First-principles data

## aluminium oxide (Al₂O₃) (R3m), (112̄0)-oriented surface, 10.6 Å thick
GGA-PBEsol results
theoretical direct gap Eg,dir: 3.371 eV
expt.: bulk Al2O3 (R-3c): band gap = 8.8 eV

## InAlO3 (C2/m)
HSE06@PBE results
theoretical direct gap Eg,dir: 4.130 eV

## GaBAs2 (R3m), (11-20) surface, 7.5 Å film
HSE06@PBE results
theoretical direct gap Eg,dir: 1.587 eV

## Al₄PAsSb₂ (010) surface (Cm), 8.3 Å thick
r²SCAN results
theoretical direct gap Eg,dir: 1.476 eV